## CoTa [Pm-3m, #221]
HSE results
remark: not the ground state
total magnetic moment per atom: 0.96 μB/atom

## C2H7N3O2 [P-1, #2]
HSE06+D3(BJ) results
remark: without LO-TO splitting
highest optical phonon frequency at Γ: 3331 1/cm

## Ca4ZnO5 [I4]
DFT-LDA results
remark: doubtful: it includes the strain energy of another functional's geometry
E_form: -3.16 eV/atom

## CrTiWC3 [P3m1, #156]
optB86b-vdW results
computed VBM–CBM gap: 0.00 eV

## Pt3Ni4Cu [I4/mmm]
PET-OMat-S (machine-learned potential) results
Voigt–Reuss–Hill shear modulus: 79.60 GPa
Hill Young's modulus EH: 211.0 GPa
elastic modulus C11: 283.5 GPa
elastic modulus C12: 164.0 GPa
elastic modulus C13: 167.7 GPa
elastic modulus C33: 248.4 GPa

## PdTa2Sb3 [P-4m2, #115]
r2SCAN-L results
volume: 20.6 Å^3/atom

## cubic NbNaO3
HISS results
remark: doubtful
directionally averaged hole effective mass (harmonic mean): 1.403 m₀

## CuLiNaF6 [P-31c, #163]
OFR2 results
volume: 11.6 Å^3/atom

## In2Pu [Cmmm, #65], under biaxial strain of +2.25% in the (100) plane
HSE results
remark: not the ground state
computed VBM–CBM gap: 0.00 eV

## Al6Fe5 [Immm, #71], under biaxial strain of -1% in the (010) plane
GGA-PBEsol results
longest Al–X distance (X = first-shell neighbor): 3.217 angstrom
εzz (z normal to the (010) plane): 1.028 %

## ZnPd4La [Cmmm, #65]
GGA-PBEsol results
E_form: -0.70 eV/atom

## CuIrC4 [Cmmm, #65], lattice parameters set to IrCuO4 values
HISS results
electronic density of states near the Fermi level (within about 0.2 eV): 0.183 states/eV per atom

## Nb2Sr2O7 [Cmc21, #36], uniaxial [100] strain of -1%
GGA-PBEsol results
volume: 13.7 Å^3/atom
lab value: unstrained Nb2Sr2O7 (Cmc21): volume = 13.58 Å³/atom (diffraction)

## NbMo3SSe7 [P3m1], -0.8% biaxial strain in the (0001) plane
HSE results
electronic density of states near the Fermi level (within about 0.4 eV): 0.177 states/eV per atom

## Co2Ge [P-62m]
PBEsol+DMFT results
maximum long-time d-shell magnetic moment in the paramagnetic phase: 0.558 Bohr magnetons
max. d-shell μ_inst: 1.494 Bohr magnetons
mass enhancement m*/m: 1.902

## CdNa2SiSe4 [I-42m, #121]
DD-r2SCANH results
computed VBM–CBM gap: 2.67 eV

## Cr2Y2C3 [C2/m, #12], under biaxial strain of -2% in the (001) plane
HSE results
volume: 12.8 Å^3/atom

## Sc2BaSe4O12 [P-1, #2]
HSEsol results
computed lowest direct band-gap energy E_dir: 5.651 eV

## La4PSbAs2 [Cmmm, #65], under biaxial strain of -0.75% in the (001) plane
HSE results
computed VBM–CBM gap: 0.00 eV

## PCl2 [P-1]
rev-vdW-DF2 results
electron effective mass: 1.24 m₀

## AuCs5O2Te [P4/mmm, #123]
LAK results
median optical excitation energy: 5.809 eV

## TiHfTe4 [P2/c, #13]
rVV10 results
electronic density of states near the Fermi level (within about 0.4 eV): 0.484 states/eV per atom

## Al6Ga2Ru [P-62m, #189]
r²SCAN results
electronic density of states near the Fermi level (within about 0.2 eV): 0.247 states/eV per atom

## Sn3Zn6In2Sr4Ge5 [Fmm2, #42]
r²SCAN results
longest Zn–X distance (X = first-shell neighbor): 2.852 angstrom